- η-AuSn4 in Ccce, +1.5% biaxial strain in the (010) plane: PET-MAD-S 1.6 (machine-learned potential) average volume per atom 25.9 Å³/atom; vs lab value: unstrained AuSn4 (Aea2): volume = 24.84 Å³/atom (diffraction)
- orthorhombic lutetium orthotantalate in No. 31: SevenNet-l3i5 (machine-learned potential) (remark: without LO-TO splitting) highest-frequency Γ mode without LO–TO splitting 938 cm-1
- hexagonal tungsten monophosphide in No. 187: PBEsol (remark: without LO-TO splitting) highest-frequency Γ mode without LO–TO splitting 405 cm-1
- monoclinic ordered Ba₀.₅Sr₀.₅TiO₃ in No. 8, biaxial ε_∥ = +2%, (001) plane: rigid-ion Morse (force field) (remark: doubtful; without LO-TO splitting) highest-frequency Γ mode without LO–TO splitting 703 cm-1
- C, sheet: r2SCAN workfunction 4.27 eV
- tetragonal Ag₂Cu₂PF in No. 99, P = 15 GPa: SevenNet-l3i5 (machine-learned potential) average volume per atom 12.9 Å³/atom
- hexagonal LiNi₂Si in No. 194: vdW-DF-cx (remark: doubtful: it includes the strain energy of another functional's geometry) formation energy from the elements -0.28 eV atom⁻¹
- tetragonal SrAl₂ZrO₆ in No. 123: PBEsol formation energy from the elements -3.07 eV atom⁻¹